Compound, Symmetry, System, Theory, Volume [Å³/atom], measured
Ge7C, P-43m, -1.6% (111) biaxial strain, CHGNet 0.3.0 (machine-learned potential), 20.0, -
ordered BaAl0.5Ga0.5SnH, P3m1, +0.75% axial strain in the [0001] direction, PBEsol, 23.5, -
Li3PdGa2Al3, P-62m, -, optB88-vdW, 15.9, -
Sr4Sb2Se, I4/mmm, -, LDA, 36.3, -
AlTaNi2, P4/mmm, -, HSE06, 12.8, -
SrGa2PtO6, R-3, -, LDA, 13.2, -
ordered YTe0.5S0.5, P63/mmc, -, HSE06, 24.6, -
Zr2CoPtCu2Al2, P-4m2, -, r2SCAN, 15.1, -
FeCo7, Fmmm, -, MEAM (force field), 11.2, -
Ca2Pt2Ga, Immm, -, r2SCAN+SOC, 21.1, -
NbW4Mo5, P4/mmm, -, MS-PBEl, 15.8, -
IrSbTe, Pmn21, -, PBE0-1/3, 22.5, -
tantalum diselenide, P42/mnm, -, HSE06, 23.0, TaSe2 (P63/mmc): volume = 21.58 Å³/atom (diffraction)
Ga2Al2P3Sb, R3m, -, PBEsol, 22.3, -
Rb2Li4UO6, P-3m1, -, PBEsol, 13.8, -
Hf4CoNi3Ge4, I-42m, +2% (001) biaxial strain, PBEsol, 15.4, -